Simulation summary

compound  space group  experimental value  theory  remark  bulk modulus K [GPa]
orthorhombic AlCuTa2  Pmmm  -  DFT-PBEsol  -  182
trigonal AlWTiC  P-3m1  -  PET-OMat-S (machine-learned potential)  -  159
orthorhombic ordered ZnSe0.75Te0.25  Amm2  -  PET-MAD-S 1.6 (machine-learned potential)  -  56
orthorhombic Mg3AsP  Cmme  -  DFT-PBEsol  -  56
monoclinic Al2InAsSb2  Cm  -  DFT-PBE  -  49
K2Li8TaNbO10  P1  -  SevenNet-0 (machine-learned potential)  -  64
body-centered tetragonal indium metal  -  bulk modulus 39.23 GPa (298 K)  DFT (LDA)  -  48
orthorhombic ordered Ge0.3Si0.7  Imm2  -  DFT-r2SCAN  -  90
Cd5SSe2Te2  Cm  -  Stillinger-Weber (force field)  -  49
CsCl-type thorium monophosphide  -  ThP (Fm-3m): bulk modulus 137 GPa (high-pressure X-ray diffraction)  DFT-r2SCAN  -  110
monoclinic ordered Al1.5In0.5O3  Pc  -  MACE-MPA-0+D3(BJ) (machine-learned potential)  -  219
monoclinic W3TiGe8  Pm  -  PET-MAD-S 1.6 (machine-learned potential)  -  152
KRbMn2F6  Fm-3m  -  DFT-PBE  not the ground state; doubtful  59
trigonal Ga3InAs2Sb2  P3m1  -  PET-MAD-S 1.6 (machine-learned potential)  -  52
trigonal CdSiS3  P3m1  -  PBE+D3(BJ)  -  43
CoNiGeSi  Pmm2  -  SevenNet-0 (machine-learned potential)  doubtful: it relaxed to a cell whose proportions differ from the given one's by over 8%  189